[HSE06] tantalum(V) oxide (space group C2/m), uniaxial [100] strain of -2.4%: computed Eg = 4.56 eV; vs measured: unstrained Ta2O5 (Amm2): band gap = 4.0 eV (powder, diffuse reflectance)